With MACE-MPA-0 (machine-learned potential), we obtain for FePd [Pm-3m, cubic] (remark: not the ground state) a cell volume per atom of 14.4 A^3/atom.

Calculations on Zn3InGaO6 [R3m] (at 6 GPa) with WC yield a hole effective mass (harmonic mean over directions) of 0.974 m_0.

Calculations on O6TeW [P4/mmm, tetragonal] (under 3 GPa) with PET-OMat-S (machine-learned potential) yield a cell volume per atom of 13.9 A^3/atom.

With PBE+U, we obtain for CoF6FeRb2 [Fm-3m, cubic] a lattice parameter a of 8.429 angstrom.

Calculations on MgZn3O4 [P3m1] (-2% uniaxial strain along [0001]) with rigid-ion Morse (force field) yield a cell volume per atom of 11.7 A^3/atom.

With PBE, we obtain for CdHgSTe [P3m1, trigonal] a cell volume per atom of 31.6 A^3/atom.

Calculations on Cd5MgSe3Te3 [P3m1, trigonal] (+1% strain along the [0001] axis, no transverse cell relaxation) with PBEsol yield a strain energy of 0.519 meV/atom and a uniaxial stress (tension positive) of 0.715 GPa.

With LDA, we obtain for GaInN2 [P-4m2, tetragonal] a cell volume per atom of 13.1 A^3/atom.

Calculations on Mg2Na4S3Se [Fmm2, orthorhombic] with PBEsol yield a static relative permittivity of 6.8.

Calculations on AlGa3O6 [Cm, monoclinic] with MACE-MPA-0+D3(BJ) (machine-learned potential) yield a cell volume per atom of 10.5 A^3/atom.

Calculations on Se8WZr [P422, tetragonal] with PET-OMat-S (machine-learned potential) yield a G_VRH of 35.34 GPa, an E_Hill of 85.85 GPa, a c11 of 115.5 GPa, a c12 of 23.93 GPa, a c13 of 12.53 GPa and a c33 of 122.5 GPa.

With rSCAN, we obtain for CHfSiW [R3m, rhombohedral] (-2% (0001) biaxial strain) a density of states within about 0.2 eV of the Fermi energy of 0.524 states/eV per atom and an average Fermi velocity of 4.182 10⁵ m/s.

Calculations on Mg3O4Zn [Cmmm, orthorhombic] (uniaxially strained by -1.6% along [010]) with PBE yield a min. optical phonon freq. at Γ (imag. as negative) of 143.4 cm⁻¹.

With MACE-MPA-0+D3(BJ) (machine-learned potential), we obtain for Ag2Se4SiZn [C2, monoclinic] (atomic ordering with I-4 symmetry) a cell volume per atom of 23.8 A^3/atom.

With RPBE, we obtain for Be5Zr [P6/mmm, hexagonal] a formation energy from the elements of -0.24 eV per atom.

With PBEsol+D3, we obtain for WZ AsGa (+1.5% (0001) biaxial strain) a cell volume per atom of 23.2 A^3/atom. Experimentally, unstrained AsGa (F-43m) has a volume of 22.59 Å³/atom (diffraction).

Calculations on CoNi [P4/mmm, tetragonal] (-0.75% (001) biaxial strain) with PBEsol yield a strain perpendicular to the (001) plane of 0.882 %.

Calculations on Hf4N5Ti [R-3m, rhombohedral] with SevenNet-l3i5 (machine-learned potential) yield a c44 of 143.1 GPa, a Hill-averaged Poisson ratio of 0.303, a speed of sound (longitudinal, polycrystalline) of 5.846 km/s, a S-wave velocity of the polycrystalline material of 3.110 km/s and a Debye characteristic temperature from elastic data of 460.8 K.

Calculations on VS2 [P-3m1] with r2SCAN+rVV10 yield a cell volume per atom of 17.1 A^3/atom.

Calculations on SnHgSe2 [Cm] with PBE+D3(BJ) (remark: without LO-TO splitting) yield an ω_max(Γ) of 207 cm⁻¹.

With revPBE, we obtain for Ba2CoO6Ta [P4/mmm, tetragonal] (remark: doubtful: it includes the strain energy of another functional's geometry) a formation energy from the elements of -2.30 eV per atom.

Calculations on O2Se [P4_12_12, tetragonal] with PBE0@PBE yield a calculated VBM–CBM gap of 4.10 eV.

Calculations on Cl3Li2 [R-3c, rhombohedral] with PBEsol yield a density of states within about 0.2 eV of the Fermi energy of 1.108 states/eV per atom.

Calculations on cuprite-type Ag2O (uniaxially strained by +1.6% along [110]) with PBE yield a min. optical phonon freq. at Γ (imag. as negative) of 44.50 cm⁻¹.

Calculations on CoCuGaSb [Pmc21] (-2% biaxial strain in the (001) plane) with PBEsol yield a lattice parameter a of 3.565 angstrom, a b-axis lattice constant of 5.746 angstrom, a length of lattice vector c of 5.840 angstrom, a density ρ of 8.716 g/cm^3, a mean nearest-neighbour distance of 2.437 angstrom and a shortest Ga–neighbor distance in the first coordination shell of 2.361 angstrom.

With HSE06@PBE, we obtain for Mo2S3Te [Pmn2_1, orthorhombic] a calculated smallest valence-to-conduction band gap at the same k-point of 1.076 eV.

With PBE, we obtain for AlLa2NiO6 [P4/mmm, tetragonal] a magnetic moment of 0.02 μ_B/atom.

With EAM (force field), we obtain for WFeCo3Cu3 [P-4m2] a min. optical phonon freq. at Γ (imag. as negative) of 107.4 cm⁻¹.

With MACE-MPA-0 (machine-learned potential), we obtain for cubic O3W (uniaxially strained by -2% along [110]) a cell volume per atom of 14.3 A^3/atom. As measured, unstrained O3W (P21/c) has a volume of 13.24 Å³/atom (diffraction).

With PET-OMat-S (machine-learned potential), we obtain for HfNb3Si4 [Pm, monoclinic] a formation energy from the elements of -0.64 eV per atom.

Calculations on ThCr2Si2-type Pd2Sb2Sr with rev-vdW-DF2 yield a density of states within about 0.2 eV of the Fermi energy of 0.374 states/eV per atom.

With r2SCAN, we obtain for In2GeSiO7 [Pm] (on the lattice of Y2GeSiO7) a calculated smallest valence-to-conduction band gap at the same k-point of 2.042 eV.